Calculations on ZrZnGa2 (space group P4/mmm, no. 123) with GGA-PBEsol yield an elastic Debye temperature of 402.1 K.

Calculations on In2Al2NSb3 (space group Pmm2) with PET-OMat-S (machine-learned potential) yield an elastic Debye temperature of 206.6 K.

With GGA-PBEsol, we obtain for InGaAlBAs2N2 (space group P1, no. 1) an elastic Debye temperature of 360.9 K.

Calculations on BaMgPH (space group P3m1, no. 156) with GGA-PBEsol yield an elastic Debye temperature of 329.9 K.

With GGA-PBEsol, we obtain for MgSn2HgTe4 (space group P2/m, no. 10) an elastic Debye temperature of 173.8 K.

With SevenNet-0 (machine-learned potential), we obtain for Ga5P2As3 (space group C2, no. 5) an elastic Debye temperature of 297.5 K.

Calculations on AgLiHgSiTe4 (space group I-4, no. 82) with GGA-PBEsol yield an elastic Debye temperature of 157.7 K.

With PET-OMAD-S (machine-learned potential), we obtain for InAlBAs3 (space group Cm, no. 8) an elastic Debye temperature of 342.1 K.

With MACE-MPA-0 (machine-learned potential), we obtain for NaAgGa2Te4 (space group I-4, no. 82) an elastic Debye temperature of 143.4 K.

With GGA-PBEsol, we obtain for ZrTiAg (space group I4mm, no. 107) an elastic Debye temperature of 314.6 K.

With GGA-PBEsol, we obtain for Cu2InGaO4 (space group Pmma) an elastic Debye temperature of 398.6 K.

Calculations on Na2HgGeSe4 (space group I-42m, no. 121) with GGA-PBEsol yield an elastic Debye temperature of 165.7 K.

With vdW-DF2, we obtain for BaMg3O4 (space group Pm-3m, no. 221) an elastic Debye temperature of 546.5 K.

Calculations on iron diarsenide (FeAs2) (space group Pnnm, no. 58) (at 2 gigapascals) with r²SCAN yield an elastic Debye temperature of 550.9 K. Measurements on FeAs2 (Pnnm) at ambient pressure find a Debye temperature of 510 K (single crystal, calorimetric, specific heat).

With GGA-PBEsol, we obtain for Zr4CN3 (space group Pmmm, no. 47) an elastic Debye temperature of 698.5 K.

Calculations on CsRb2I3 (space group P-3m1, no. 164) with GGA-PBEsol yield an elastic Debye temperature of 103.7 K.